Computed values

At the PET-OMAD-S (machine-learned potential) level, bcc Sb shows a polycrystalline shear modulus in the Voigt-Reuss-Hill approximation of 15.27 GPa, an isotropic Young's modulus in the Voigt–Reuss–Hill (VRH) scheme of 42.64 GPa, an isotropic Poisson ratio (VRH) of 0.396, a longitudinal sound speed in the polycrystalline material of 3.376 km/s, an isotropic aggregate V_S of 1.400 km/s and a Debye temperature Θ_D from the average sound velocity of 159.3 K. Measurements on Sb (A7, R-3m) find a shear modulus of 20.7 GPa. Measurements on Sb (R-3m) find a Young's modulus of 77.9 GPa (as-cast), a Poisson's ratio of 0.33 (293 K), a longitudinal speed of sound of 3.14 km/s (298 K), a transverse speed of sound of 1800 m/s (295 K) and a Debye temperature of 200 K (0 to 300 K, approximate value). At the DFT (PBEsol) level, O_i[0] in Ti2ZrBa3O9 in P-3m1 (30-atom cell) shows a max. displacement of host atoms of 0.333 Å. According to DFT (r2SCAN), Al_Si in GeSiO4 in C2 (1 in 6) has a total spin magnetic moment of the cell of 1 Bohr magnetons and a largest on-site spin moment of 0.216 Bohr magnetons. According to DFT (PBE), B2 AlRu in Pm-3m has an a-axis lattice constant of 3.004 Å, a crystallographic density D_x of 7.847 g cm⁻³, an average nearest-neighbor distance ⟨d_NN⟩ of 2.601 Å and a smallest interatomic separation of 2.601 Å. In experiments on it, a = 2.992 Å (diffraction) and the density is 7.87 g/cm³ (CsCl type (B2), theoretical density). At the rev-vdW-DF2 level, a two-dimensional crystal of TlLuPI in R3m (3 layers) shows an energy of cleavage of 0.30 J m⁻². According to PW91, HfGeSi2O8 in P2_1 (remark: doubtful: it includes the strain energy of another functional's geometry) has an E_f of -2.69 eV/atom. At the PBE+D3 level, the Al2GaSb2As(100) surface in Imm2 (6.4 Å film) shows an EA of 4.63 eV. According to DFT (PBE), the NbTaCN(010) surface in Cm (9.0 Å film) has a work function Φ of 4.17 eV.